DFT results

Q: What does r2SCAN+D3(BJ)-ATM give for a (101) slab of Cu2ZnI4 [I-42m] (10.6 Å thin film)?
A: The calculated energy band gap is 2.6 eV.
Experimentally, Cu2ZnI4 (I-42m) has a band gap of 3.1 eV (film, optical absorption).

Q: What does PBEsol give for a film, in (100) orientation, of Ta2NbAl2 (slab thickness of about 14 Å, indexed in the ordered cell, Al atoms nearest the surface replaced with Zn)?
A: The average nearest-neighbour interatomic distance is 2.585 angstrom, the geometric thickness (center to center of the outermost atoms) is 12.49 angstrom and the distance from a substituted site to the nearest host atom in the film is 2.480 angstrom.

Q: What does r2SCAN+rVV10 give for a (001) slab of monoclinic yttria (22.5 Å thin film)?
A: The surface energy σ is 2.7 J/m2.
In the lab, Y2O3 (monoclinic, C2/m) shows a mean surface energy of 2.78 J/m² (surface enthalpy).

Q: What does HSE06 give for Cd5S3Te2 [Imm2]?
A: The cell length a is 4.348 angstrom, the b is 21.89 angstrom, the c-axis lattice parameter is 6.107 angstrom, the ρ is 5.219 g cm⁻³, the average nearest-neighbour interatomic distance is 2.606 angstrom and the average distance d_avg from S to the 4 nearest atoms is 2.577 angstrom.

Q: What does PBEsol give for CaLa2O2 [I4/mmm]?
A: The DOS within ~0.2 eV of EF is 1.046 states/eV per atom, the isotropic shear modulus μ (Hill approximation) is 15.95 GPa, the VRH Young's modulus is 40.70 GPa, the c11 is 77.11 GPa, the c12 is 13.51 GPa and the c13 is 18.04 GPa.

Q: What does LDA give for the (100) surface of Sr2Cu2Zn [Immm] (8.5 Å film)?
A: The calculated energy band gap is 0.0 eV.

Q: What does HISS give for a (010) slab of CaMg2S3 [Immm] (13.5 Å thin film)?
A: The ionization potential is 6.2 eV.

Q: What does HSE06 give for a (10-11) slab of YBiO3 [R-3] (9.8 Å thin film)?
A: The E_vac − E_CBM is 2.5 eV.

Q: What does r²SCAN give for the (110) surface of Y8FeGa2 [C2/m] (9.5 Å film)?
A: The average nearest-neighbour interatomic distance is 2.817 angstrom, the distance between the top and bottom atomic planes of the slab is 9.053 angstrom and the shortest interatomic contact is 2.584 angstrom.

Q: What does HSE06 give for a neutral native Pb interstitial in Pt5PbSi [P4/mmm] (28-atom supercell, referenced to the pure elements) (remark: doubtful: it includes the strain energy of another functional's geometry)?
A: The E_form is 3.8 eV.

Task: estimate the PBEsol result for Hf2NbVN4 [Cm].
Answer: DOS within ~0.4 eV of EF 0.293 states/eV per atom

Q: What does r²SCAN give for a neutral native La interstitial in La6GeBi2Te3 [C2/m] (calculated in a cell of 36 atoms)?
A: The DOS within ~0.4 eV of EF is 0.471 states/eV per atom.

Task: estimate the rVV10 result for Cu substituting for Rh (next to 1 P) in Rh2Ni2AsP [P4mm] (1 in 8).
Answer: DOS within ~0.4 eV of EF 0.436 states/eV per atom

Q: What does AK13 give for MnBeSe2 [P-4m2]?
A: The calculated energy band gap is 1.9 eV.

Q: What does PBEsol give for a neutral Sc antisite on the Mg site in MgSc2Al9 [P4/mmm] (48-atom supercell, referenced to the pure elements)?
A: The E_form is -2.0 eV.

Q: What does r²SCAN give for Rb2Al2As2O [P-1] (remark: doubtful)?
A: The hole effective mass mh* harmonically averaged over directions is 0.491 m_e.